Computed values

Formula; Symmetry; Case; lab value; Method; Remark; Mean atomic volume [Å³/atom]
hexagonal UCoGa; P-62m; +2.4% biaxial strain parallel to (0001); -; DFT (r2SCAN); doubtful; 17.1
α-CF4; C2/c; external pressure of 2 GPa; CF4 (C2/c) at ambient pressure: volume 13.28 Å³/atom (diffraction); MACE-MPA-0+D3(BJ) (machine-learned potential); -; 13.0
B19 MoRh; Pmma; -1% biaxial strain in the (100) plane; -; DFT (r2SCAN); -; 14.3
orthorhombic Rb2GeClBr3; Immm; -; -; DFT (PBEsol); -; 34.0